YScInN3 (P3m1, No. 156) | PET-OMat-S+D3(BJ) (machine-learned potential) | average volume per atom: 12.7 Å³/atom
AlCu (P6_3/mmc, No. 194) | MACE-MPA-0 (machine-learned potential) | average volume per atom: 13.5 Å³/atom; vs experimental value: AlCu (C2/m): volume 14.03 Å³/atom (diffraction)